* BaGeP (P-6m2): PET-MAD-S 1.6 (machine-learned potential) compression modulus 48 GPa
* CaF2-type cobalt disilicide, +2% biaxial strain in the (111) plane, other dimensions held: SCAN+rVV10 calculated VBM–CBM gap 0.00 eV
* VZnAl2 (I-4m2): PET-OMat-S (machine-learned potential) wavenumber of the lowest-lying optical phonon at the Brillouin zone centre (negative if imaginary) 166.1 1/cm
* RuPdGaAl (F-43m): HSE06 elastic stiffness coefficient c44 104.3 GPa, Poisson's ratio (Hill) 0.318, longitudinal wave velocity of the polycrystalline aggregate 5.801 km s⁻¹, transverse acoustic velocity vT in polycrystalline form 2.999 km s⁻¹, θD from the mean sound velocity 418.7 K
* ZrTi2Ga4 (I4/mmm): PBEsol ρab (phonon-limited, 300 K) 49.92 μΩ-cm, c-axis electron-phonon resistivity at 300 K 22.28 μΩ-cm, λep 0.409, electron MFP at 300 K 3.939 nm
* Y2AgAuTe (P-6m2), at 1.5 GPa: HISS wavenumber of the lowest-lying optical phonon at the Brillouin zone centre (negative if imaginary) 53.63 1/cm
* beta-tellurium trioxide: evGW0@PBEsol calculated VBM–CBM gap 3.32 eV [experiment: band gap = 3.1 eV (reanalysis of a published diffuse reflectance spectrum)]
* Nb8Ag (I4/mmm): r²SCAN (remark: without LO-TO splitting) highest Γ-point phonon frequency 226 1/cm
* Ca4AsP11 (P1), +2% biaxial strain in the (100) plane, other dimensions held: GW (G₀W₀@PBE) calculated minimum direct band gap 1.978 eV
* Cd5SSeTe3 (R3m), +1.6% uniaxial strain along [0001]: r²SCAN V/N 32.1 Å3/atom
* magnesium silicon nitride (MgSiN2) (P3m1): HSE06 calculated VBM–CBM gap 2.97 eV [experiment: MgSiN2 (wurtzite-type superstructure, orthorhombic, Pna21): band gap = 5.6 eV (powder, X-ray absorption and emission spectroscopy)]
* Si4C3Ge (I-42m), at 7.5 GPa: HSE06 calculated VBM–CBM gap 0.72 eV
* Ga3N2As (P3m1): HSEsol DOS within ~0.4 eV of EF 0.061 states/eV per atom
* Cd2PtO4 (Pbam): r2SCAN+rVV10 CBM effective mass 0.27 m_0
* AgAsN2 (I-42d): optB88-vdW compression modulus 119 GPa
* ScIn2 (P6/mmm): HSE06 (remark: doubtful: it includes the strain energy of another functional's geometry) heat of formation -0.35 eV atom⁻¹